Simulation summary

r2SCAN predicts that the (10-10) surface of Nb4V2C3 (P31m) (4.6 Å film) has a mean density of states in a window of roughly ±0.2 eV centred on EF of 0.905 states/eV per atom.
r2SCAN predicts that a Zn_Al center in hexagonal aluminum diboride (P6/mmm, No. 191) (1/8 substitution) has a lattice parameter a of 3.005 Å, a c-axis length of 3.258 Å, a ⟨dNN⟩ (dopant site, 12-fold coordination) of 2.399 Å and a lattice volume change on a per-atom basis of 0.669 %.
MACE-MPA-0 (machine-learned potential) predicts that a Fe_Mo center (site 1 of 2) in trigonal Mo2SnS6 (P3m1, No. 156) (1/8 substitution) (remark: doubtful: it includes the strain energy of another functional's geometry) has an energy of substitution of 2.43 eV.
r2SCAN+SOC predicts that W substituting for Ta in D022 TaAl3 (I4/mmm) (1 in 9) has an energy of substitution of 0.90 eV.
MACE-MPA-0+D3(BJ) (machine-learned potential) predicts that rhombohedral Sr4Zn3HgO8 (R-3m, No. 166) has an arithmetic mean of the Voigt and Reuss shear moduli of 12.74 GPa, a VRH Young's modulus of 35.80 GPa, a C11 of 81.60 GPa, a C12 of 37.04 GPa, a C13 of 45.56 GPa and a C33 of 184.7 GPa.
r2SCAN+SOC predicts that an Al_Cu center in chalcopyrite copper gallium telluride (I-42d, No. 122) (1/8 substitution) (remark: doubtful: it includes the strain energy of another functional's geometry) has an energy of substitution of 1.51 eV.
HSE06 gives the (1 0 0) facet of orthorhombic ZrTiSi4 (Pmma, No. 51) (10.8 Å thick film) a WF of 4.40 eV.
r2SCAN predicts that tetragonal BaCu2O2 (I4_1/amd, No. 141) has a volume of 16.5 Å^3/atom. Measurements on it find a volume of 16.48 Å³/atom (diffraction).
N12 gives a Co_Ge center in orthorhombic copper germanate (1/6 substitution) (remark: not the ground state) a total spin moment ms of the cell of 2.999 μ_B and a largest single-site spin moment (m_max) of 2.475 μ_B.
PBEsol predicts that orthorhombic FeCo6Ni2 (Immm, No. 71) has a volume of 10.5 Å^3/atom.
PET-OMat-S (machine-learned potential) gives a neutral V_P center (site 1 of 2) in triclinic TaWMo4P6 (P1, No. 1) (36-site supercell, all Δμ = 0 relative to the elemental phases) an energy of formation of 3.01 eV.
PBEsol predicts that the (1 1 0) facet of cubic MgYPdAg (F-43m, No. 216) (7.2 Å thick film) has a surface energy per unit area of 1.06 J/m².
HSE06 predicts that a neutral He_i center in orthorhombic KNa2P (Pmmn, No. 59) (32-site supercell, all Δμ = 0 relative to the elemental phases) (remark: doubtful: it includes the strain energy of another functional's geometry) has an energy of formation of 0.31 eV.
SevenNet-0 (machine-learned potential) predicts that Ca4La2As3O2 (I4/mmm) has an incompressibility of 59 GPa.
r2SCAN+D3(BJ) predicts that a 2D slab of triclinic MgBi2F12 (P-1, No. 2) (1L) has a cleaving energy of 0.28 J/m².
r2SCAN gives trigonal Zr6N6Te2S (P-31m, No. 162) a volume of 16.1 Å^3/atom.
r2SCAN gives trigonal CoPdSb2 (P-3m1, No. 164) a volume of 18.4 Å^3/atom.
B3LYP gives Ga substituting for Cu (site 1 of 2) in CuPtF6 (P-1) (1 in 6) (remark: doubtful: the k-mesh, or the interpolation on it, may be too coarse) a theoretical E_gap (HOMO-LUMO) of 0.319 eV.
HSE06 predicts that Ga substituting for Fe in MnFe2Ni2 (R-3m) (1 in 14) has a mean density of states in a window of roughly ±0.4 eV centred on EF of 0.266 states/eV per atom, an electron spin polarization in an energy window around EF of -12.10 %, a total spin moment ms of the cell of 79.49 μ_B and a largest single-site spin moment (m_max) of 4.040 μ_B.
r2SCAN gives GaScAlN2P (Cm) a ρ of 3.688 g cm⁻³, an average nearest-neighbour interatomic distance of 2.011 Å, a lattice parameter a of 18.31 Å, a lattice parameter b of 3.546 Å, a c-axis length of 5.567 Å and an angle β between the conventional lattice vectors a and c of 91.60 deg.
HSE06 predicts that the (100) surface of FeB (Cmcm) (5.7 Å film) has a mean density of states in a window of roughly ±0.2 eV centred on EF of 0.286 states/eV per atom, an electron spin polarization in an energy window around EF of -24.45 % and a largest single-site spin moment (m_max) of 2.772 μ_B.
SCAN+rVV10 gives the (1 0 0) facet of tetragonal SrMnSb2 (P4/nmm, No. 129) (6.5 Å thick film) (remark: not the ground state; doubtful: it includes the strain energy of another functional's geometry) a surface energy per unit area of 0.98 J/m².
HSE06 gives orthorhombic BaSn2O3 (Pca2_1, No. 29) (remark: doubtful: it includes the strain energy of another functional's geometry) a ΔHf of -1.77 eV/atom.
PBEsol predicts that tetragonal Ni4Cu (I4/m, No. 87) has a lattice parameter a of 5.503 Å, a c-axis length of 3.481 Å, a ρ of 9.399 g cm⁻³, an average nearest-neighbour interatomic distance of 2.445 Å and a shortest interatomic distance of 2.442 Å.
HSEsol gives the (1 0 0) facet of tetragonal PtNi3 (I4/mmm, No. 139) (3.6 Å thick film) (remark: doubtful: the cells may be in different spin or electronic states, so their differences needn't come from the stated change) a WF of 4.91 eV.
mTASK gives a neutral V_Al center in trigonal Zr3RhCu2Al3 (P31m, No. 157) (periodic cell with 27 atoms) a mean density of states in a window of roughly ±0.4 eV centred on EF of 0.573 states/eV per atom.
HSE06 predicts that the (11-20) surface of Ga3AlN4 (R3m) (6.3 Å film) has a theoretical direct band gap of 3.081 eV. Measurements on Ga3AlN4 (alloy, P63mc) find a band gap of 3.95 eV (film, 106 nm, 300 K, spectroscopic ellipsometry).
PET-OMAD-S (machine-learned potential) predicts that tetragonal AuAl (P4/nmm, No. 129) has a ΔHf of -0.42 eV/atom. Experiment gives AuAl (phase not stated) a formation enthalpy of -77.4 kJ/mol (assumed ordered).
r2SCAN predicts that a neutral Nb_V center in monoclinic NbVC (C2/m, No. 12) (periodic cell with 36 atoms) has an average nearest-neighbor outward relaxation at the defect site of 0.044 Å and a displacement d_max of the most displaced host atom of 0.067 Å.
HSE06+D3(BJ) gives a 2D slab of rhombohedral Zr3TiTe8 (R-3m, No. 166) (1L) a WF of 4.91 eV.
PBEsol predicts that an As_O center in tetragonal ferroferric oxide (I4_1/amd, No. 141) (1/16 substitution) (remark: doubtful) has an energy of substitution of 4.21 eV.
PBEsol gives rhombohedral Sc4PdZnGa2 (R-3m, No. 166) a mean density of states in a window of roughly ±0.2 eV centred on EF of 0.579 states/eV per atom, an arithmetic mean of the Voigt and Reuss shear moduli of 45.24 GPa, a VRH Young's modulus of 117.1 GPa, a C11 of 169.6 GPa, a C12 of 64.41 GPa and a C13 of 49.54 GPa.